GGA-PBEsol gives InAl<sub>2</sub>As<sub>2</sub>Sb (Imm2) (remark: doubtful) a directional harmonic mean hole mass ⟨1/m<sub>h</sub>*⟩⁻¹ of 0.404 m_0.
r2SCAN meta-GGA predicts that ordered Sc<sub>0.5</sub>In<sub>0.5</sub>N (P4/mmm) (+0.5% uniaxial strain along [110]) has a strain energy per atom of 0.205 meV/atom and a uniaxial stress σ (positive in tension) of 1.283 GPa.
GFN1-xTB (tight binding) predicts that In<sub>7</sub>P<sub>6</sub>As (R3m) (+1.6% biaxial strain in the (0001) plane) has a strain energy per atom of 4.808 meV/atom and a mean in-plane stress (negative in compression) of 1.778 GPa.
HSE06@PBE predicts that ordered Ge<sub>0.25</sub>Si<sub>0.75</sub>O<sub>2</sub> (C2/m) has a calculated VBM–CBM gap of 5.9 eV.
GGA-PBE predicts that rock-salt PbTe (Fm-3m) (remark: doubtful) has a ⟨ε<sub>∞</sub>⟩ of 26.33 and a long-wavelength index of refraction (isotropic average) of 5.131. Experiment gives it an electronic permittivity of 32 and a refractive index of 5.65 (rock-salt, near infrared).
r2SCAN meta-GGA predicts that MgCuO₂ (I4₁/amd, no. 141) has a ΔE<sub>f</sub> of -1.8 eV atom⁻¹.
PET-OMAD-S (machine-learned potential) gives GaB<sub>4</sub>N<sub>3</sub>P<sub>2</sub> (R3m) (+3% biaxial strain in the (0001) plane) a strain energy per atom of 21.21 meV/atom and a mean in-plane stress (negative in compression) of 11.52 GPa.
PET-OMAD-S (machine-learned potential) gives NbW<sub>2</sub> (I4/mmm) a Hill-averaged shear modulus G<sub>H</sub> of 90.85 GPa, an aggregate Young's modulus Y (VRH) of 242.2 GPa, a second-order elastic constant C<sub>11</sub> of 373.6 GPa, a second-order elastic constant C<sub>12</sub> of 179.5 GPa, a second-order elastic constant C<sub>13</sub> of 178.6 GPa and a second-order elastic constant C<sub>33</sub> of 354.9 GPa.
rigid-ion Morse (force field) gives ordered Mg<sub>0.5</sub>Zn<sub>0.5</sub>O (Cmmm) (+0.8% biaxial strain in the (001) plane) an average volume per atom of 12 Å^3/atom.
RPBE gives an atomically thin sheet of MoS<sub>2</sub> (-1.2% biaxial strain in its plane) a strain energy per atom of 4.376 meV/atom and a mean in-plane stress (σ<sub>xx</sub> + σ<sub>yy</sub>)/2 (negative in compression) of -2.001 N/m.
optB86b-vdW gives ordered Ti<sub>0.5</sub>Zr<sub>0.5</sub>O<sub>2</sub> (P-4m2) a calculated direct gap E<sub>g</sub>,dir of 2.401 eV. Experimentally, Ti0.5Zr0.5O2 (alloy, Pbcn) has a band gap of 3.65 eV (diffuse reflectance at room temperature).
GGA-PBE predicts that ordered Sn<sub>0.5</sub>Ge<sub>0.5</sub>O<sub>2</sub> (Cmmm) (+2% biaxial strain in the (001) plane) (remark: doubtful) has a lowest ω<sub>opt</sub>(Γ) (< 0 if imaginary) of 128.3 cm⁻¹.
GGA-PBEsol gives kesterite Ag<sub>2</sub>ZnSiSe<sub>4</sub> (remark: doubtful) a ⟨ε<sub>∞</sub>⟩ of 8.769 and a long-wavelength index of refraction (isotropic average) of 2.961.
GGA-PBEsol gives CoCuRh4O8 (F-43m) (-0.75% uniaxial strain along [001]) (remark: doubtful) a density of states N(E) averaged over approximately E<sub>F</sub> ± 0.4 eV of 0.435 states/eV per atom and a spin polarization near the Fermi level of -26.35 %.
GGA-PBEsol predicts that Ti<sub>4</sub>CrAlN<sub>2</sub> (P-6m2) has a density of states N(E) averaged over approximately E<sub>F</sub> ± 0.2 eV of 0.694 states/eV per atom, a spin polarization near the Fermi level of -5.66 % and a maximum spin magnetic moment on a single atom of 2.121 μ_B.
optB88-vdW gives P<sub>2</sub>Se<sub>5</sub> (Fdd2) (+2.4% biaxial strain in the (100) plane) (remark: doubtful: the gap is so narrow that the bands may be inverted) a directional harmonic mean hole mass ⟨1/m<sub>h</sub>*⟩⁻¹ of 0.930 m_0.